First-principles data

GW (G₀W₀@PBEsol) run on Ca₂N₂Zn in No. 139, +2.4% strain applied along the [110] axis finished: theoretical E_gap = 1.69 eV [observed: Ca2N2Zn (I4/mmm): optical gap 1.6 eV (roughly, an indirect gap, at 300 K, by diffuse reflectance, on a polycrystal)]
GFN1-xTB (tight binding) run on In₄P₃Sb in No. 215 finished: V/N = 28.2 Å³/atom
SevenNet-l3i5 (machine-learned potential) run on Mo₂Ru in No. 225 finished: V/N = 18.4 Å³/atom
PBE0@PBE run on MgO₃Pb₂, 2D sheet finished: theoretical E_gap = 4.43 eV
DFT-LDA run on SSe₃Zn₄ in No. 25, 2 GPa (remark: doubtful: the average over energy may be far from the value at the Fermi level itself, and can even change the other way) finished: average DOS within approximately ±0.2 eV of the Fermi level = 0.206 states/eV per atom
DFT (PBE) run on Cl₄Na₂Ni in No. 141, nonmagnetic calculation finished: theoretical E_gap = 0.00 eV
MACE-MPA-0 (machine-learned potential) run on HfTe2, sheet (remark: without LO-TO splitting) finished: highest-frequency Γ mode without LO–TO splitting = 176 cm-1
AM05 run on BiO₆Sr₂Ti in No. 225, with the lattice vectors of Sr₂AlBiO₆ finished: average DOS within approximately ±0.2 eV of the Fermi level = 0.175 states/eV per atom
PET-MAD-S 1.6 (machine-learned potential) run on CGe₂O₆ in No. 5, strained +1.5% in shear between [010] and [100] finished: energy relative to the unstrained structure = 0.324 meV per atom, shear stress component = 0.567 GPa
PBE+U run on Cs2V2Bi2O7 in Imm2 finished: largest atomic spin magnetic moment = 1.860 Bohr magnetons
MACE-MPA-0 (machine-learned potential) run on C₃NTi₄ in No. 221, with the lattice vectors of Hf₄C₃N finished: bulk modulus = 117 GPa
DFT (PBEsol) run on CoMn₂Pd in No. 123, -1% strain applied along the [001] axis finished: total magnetic moment per atom = 2.24 Bohr magnetons per atom
PET-OMat-S+D3(BJ) (machine-learned potential) run on Sn5Ge6Si3 in R3m, -1.5% biaxial strain in the (0001) plane finished: V/N = 25.9 Å³/atom
DFT (PBEsol) run on CNiSi in No. 216 finished: heat of formation = 0.79 eV per atom
MACE-MPA-0 (machine-learned potential) run on CdO₆Ti₂Zn in No. 146, +0.5% (0001) biaxial strain finished: V/N = 11.5 Å³/atom
DFT (PBE) run on H2CoSeO5 in C2/c finished: V/N = 11.2 Å³/atom
DFT (PBE) run on 4H-silicon carbide, +1.6% (0001) biaxial strain finished: V/N = 10.8 Å³/atom [observed: unstrained SiC (24-layer polytype, R3m): volume 10.37 Å³/atom (diffraction)]
DFT (PBE) run on Co₃Cu in No. 187 finished: a-axis length = 2.499 Å, unit-cell parameter c = 8.225 Å, mass per unit volume = 8.968 g cm⁻³, average nearest-neighbour interatomic distance = 2.464 Å
DFT-LDA run on Mo₂SSe₂Te in No. 156, +1.5% (0001) biaxial strain (remark: without LO-TO splitting) finished: highest-frequency Γ mode without LO–TO splitting = 418 cm-1
DFT-LDA run on GePb in No. 186, with the lattice vectors of SnGe finished: theoretical E_gap = 0.00 eV
HSEsol run on Cd₄Se₃Te in No. 8 finished: theoretical E_gap = 1.29 eV
DFT (PBE) run on AsNiP₄ in No. 33 finished: V/N = 17.1 Å³/atom
r2SCAN meta-GGA run on Bi₂KO₆Ta in No. 99 finished: theoretical E_gap = 2.21 eV
DFT (PBEsol) run on BaNb₂O₆Sr in No. 225 finished: heat of formation = -2.99 eV per atom
r2SCAN meta-GGA run on CsFN₂W in No. 123 finished: mass per unit volume = 8.190 g cm⁻³, average nearest-neighbour interatomic distance = 2.226 Å, a-axis length = 3.997 Å, unit-cell parameter c = 4.617 Å, average distance from the Cs site to its 12 nearest neighbors = 2.978 Å
DFT (PBEsol) run on SnSb2S2Te2, sheet, +1% biaxial strain in its plane (remark: doubtful: the k-points may have missed a band edge, or a crossing of bands) finished: theoretical E_gap = 0.37 eV
CHGNet 0.3.0+D3(BJ) (machine-learned potential) run on BaHf₂O₆Sr in No. 123, +0.5% strain applied along the [001] axis finished: V/N = 14.4 Å³/atom
DFT (PBE) run on GeRu in No. 221, -2.4% strain applied along the [001] axis finished: energy relative to the unstrained structure = 8.621 meV per atom, uniaxial stress σ (positive in tension) = -8.270 GPa
GFN1-xTB (tight binding) run on CGeSi₂ in No. 31, +0.75% (001) biaxial strain finished: average DOS within approximately ±0.2 eV of the Fermi level = 0.053 states/eV per atom, energy relative to the unstrained structure = 1.002 meV per atom, mean in-plane stress σ_∥ (positive = tensile) = 1.353 GPa
DFT (PBE) run on CaINNa₂ in No. 123 (remark: without LO-TO splitting) finished: highest-frequency Γ mode without LO–TO splitting = 296 cm-1
DFT (PBE) run on Al₁₂Hf₃Sc in No. 99, uniaxial [001] strain of -3%, laterally clamped finished: average nearest-neighbour interatomic distance = 2.825 Å, shortest Sc–neighbor distance in the first coordination shell = 2.815 Å, longest Sc–neighbour distance in the first coordination sphere = 2.961 Å
DFT (PBEsol) run on C₄HfTa₃ in No. 221, +2% (111) biaxial strain finished: average DOS within approximately ±0.2 eV of the Fermi level = 0.293 states/eV per atom